DFT results

TiHf2Se3Te3 (#8) by r²SCAN+rVV10 → electronic density of states near the Fermi level (within about 0.2 eV) 0.186 states/eV per atom
Al8Cu3Ti (#21), pressure: 6 GPa by PET-MAD-S 1.6 (machine-learned potential) → average volume per atom 14.7 A^3/atom
C2H6N10O2 (P-1), +1% biaxial strain in the (001) plane by HSE06+D3 → cell length a 4.759 Å, cell parameter along the b axis 6.084 Å, c 6.783 Å, mass density 1.827 g/cm^3, average nearest-neighbor distance 1.208 Å, shortest O–X distance (X in the first shell) 1.303 Å; vs experiment: C2H6N10O2 (P-1): a = 4.75, b = 5.893, c = 6.704 Å (single crystal, 153.15 K, single-crystal X-ray diffraction, on the paper's own axes)
Pb2Zn2SeTe3 (P-4m2) by HSEsol → theoretical band-gap energy 0.51 eV
Sb3TeS2 (#164) by r²SCAN+D3(BJ) → average volume per atom 27.8 A^3/atom
ordered Hg0.4Zn0.6S0.4Te0.6 (#160) by Stillinger-Weber (force field) → K_0 66 GPa
Zn4FeMn (#71) by vdW-DF-cx → electronic density of states near the Fermi level (within about 0.2 eV) 0.568 states/eV per atom, spin polarization ratio near the Fermi energy -44.10 %, maximum local spin moment 3.180 μB
Ni5Zn (#155) by PBEsol+DMFT → maximum dynamically screened moment of a d shell in the paramagnetic state 0.261 μB, largest instantaneous d-shell magnetic moment 1.016 μB, mass enhancement m*/m 2.123
wurtzite-stannite CZGeSe by HSE06 hybrid DFT → theoretical minimum direct band gap 0.976 eV, median energy of optical excitations 5.117 eV; vs experiment: Cu2ZnGeSe4 (I-4): band gap = 1.38 eV (powder, diffuse reflectance)
In8Al2P8BiSb (#6), biaxially strained by +2% in the (010) plane, cell otherwise fixed by vdW-DF2 → theoretical band-gap energy 0.00 eV
stannite copper cadmium tin sulphide (#121), -0.5% uniaxial strain parallel to [100] by HSE06 hybrid DFT → average volume per atom 21.5 A^3/atom
In5Sn3 (P4/mmm) by TM → average volume per atom 25.2 A^3/atom
BaMnOsO6 (P312), -1.5% biaxial strain in the (0001) plane by r2SCAN meta-GGA → magnetic moment 0.56 μB/atom
Ag3RhTiHf (#99) by SevenNet-l3i5 (machine-learned potential) → C44 52.63 GPa, Poisson's ratio from the Hill-averaged bulk and shear moduli 0.407
HfPdBi (P-62m) by DFT-LDA (remark: doubtful: it includes the strain energy of another functional's geometry) → ΔH_f -0.24 eV per atom
OsLu2LiO6 (#14) by DFT (PBEsol) → avg. NN distance at the Lu site (8 neighbors) 2.383 Å